According to PBE+D3(BJ), gamma-CuBr [F-43m] (-1% uniaxial strain along [111]) has a volume of 22.7 Å^3/atom. As measured, unstrained CuBr (F-43m) has a volume of 23.09 Å³/atom (diffraction).
At the GGA-PBE level, a two-dimensional (2D) nanosheet of TiWS2Se2 shows a work function of 5.64 eV.
At the r2SCAN+rVV10 level, wurtzite aluminium antimonide shows a volume of 29.3 Å^3/atom. Experiment gives AlSb (F-43m) a volume of 28.86 Å³/atom (diffraction).
At the r²SCAN level, PbTiNAs [P3m1] shows a DOS within ~0.2 eV of E_F of 0.416 states/eV per atom and a mean carrier speed at the Fermi energy of 7.577 10⁵ m/s.
According to Stillinger-Weber (force field), ordered Hg0.5Zn0.5Te [P63mc, #186] (remark: without LO-TO splitting) has a highest-frequency Γ mode without LO–TO splitting of 266 1/cm.
At the revTPSS level, MgCu2SiSe4 [Pmn21] (-1.5% uniaxial strain along [100]) shows an electron band mass of 0.15 m_0.
According to PET-OMat-S (machine-learned potential), PtCoNi2Si2 [P3m1, #156] (remark: without LO-TO splitting) has a highest-frequency Γ mode without LO–TO splitting of 387 1/cm.
According to GGA-PBEsol, Rh2NiAgAl12 [I4/mmm, #139] (at a pressure of 2 GPa) has a DOS within ~0.4 eV of E_F of 0.352 states/eV per atom.
At the HSEsol level, chalcopyrite CGSe ([110] axis strained uniaxially by +0.5%) shows a calculated E_g of 1.25 eV. Experiment gives unstrained CuGaSe2 (chalcopyrite, I-42d) a band gap of 1.68 eV (300 K).
According to GGA-PBEsol, TiV2NbO8 [Cmm2, #35] has a DOS within ~0.4 eV of E_F of 0.387 states/eV per atom, a spin polarisation of the electronic states near the Fermi level of 88.54 % and a maximum site-projected spin moment of 1.413 μB.
At the PBE0 level, ordered Ba0.5Ca0.5ZrO3 [P4/mmm, #123] shows a calculated smallest direct gap of 5.886 eV.
According to TPSS, AgIn3 [Cmmm, #65] (remark: doubtful: it includes the strain energy of another functional's geometry) has an enthalpy of formation of 0.05 eV per atom.
At the rev-vdW-DF2 level, ordered PbS0.5Se0.5 [Pmn21, #31] shows a calculated smallest direct gap of 0.330 eV. In the lab, PbS0.5Se0.5 (alloy, Fm-3m) shows a band gap of 0.33 eV (300 K).
At the HSE06@PBE level, SnO2 [Fddd] shows a calculated smallest direct gap of 3.740 eV. In experiments on SnO2 (tetragonal, P42/mnm), the band gap is 3.6 eV.
According to GGA-PBEsol, ZrVTe8 [P422] (-0.5% uniaxial strain along [110]) has a mean strain normal to the load axis of 0.107 %.
At the MACE-MPA-0 (machine-learned potential) level, Cd5S4Se [R3m] shows a volume of 27.1 Å^3/atom.
At the GGA-PBE level, MgO [Fm-3m] (-2.4% biaxial strain in the (001) plane) shows a directional harmonic mean hole mass ⟨1/m_h*⟩⁻¹ of 0.913 m_0, an E(ε) − E(0) of 11.90 meV atom⁻¹ and an average in-plane normal stress (+ tensile, − compressive) of -8.575 GPa.
According to GGA-PBEsol, CaCu5-type SrCu5 [P6/mmm] (-1% biaxial strain in the (0001) plane) has a volume of 15.1 Å^3/atom. As measured, unstrained SrCu5 (P6/mmm) has a volume of 16.21 Å³/atom (diffraction).
At the GFN1-xTB (tight binding) level, Sn2Si4CGe5 [P1, #1] (shear strain of +3% between the [001] and [010] directions) shows an E(ε) − E(0) of 2.197 meV atom⁻¹ and a τ of 1.068 GPa.
According to rev-vdW-DF2, TaMoSe4 [P-6m2] (+2.4% biaxial strain in the (0001) plane, other dimensions held) has a DOS within ~0.2 eV of E_F of 0.447 states/eV per atom, an E(ε) − E(0) of 14.89 meV atom⁻¹ and an average in-plane normal stress (+ tensile, − compressive) of 4.601 GPa.
At the HSE level, paraelectric lithium metaniobate shows a calculated smallest direct gap of 4.075 eV. Measurements on LiNbO3 (R3c) find a smallest direct gap of 4.12 eV (optical absorption).
At the PBEsol+U level, Sr2TiGeO6 [Fm-3m, #225] (remark: doubtful) shows an electron band mass of 1.55 m_0.
According to r2SCAN+rVV10, SnGeSb2Te5 [R3m] has a volume of 31.8 Å^3/atom.
According to r²SCAN, InGa3Al2N6 [Cm, #8] ([010] axis strained uniaxially by +1%) has a directional harmonic mean hole mass ⟨1/m_h*⟩⁻¹ of 0.548 m_0, an E(ε) − E(0) of 1.017 meV atom⁻¹ and a tension-positive uniaxial stress of 2.779 GPa.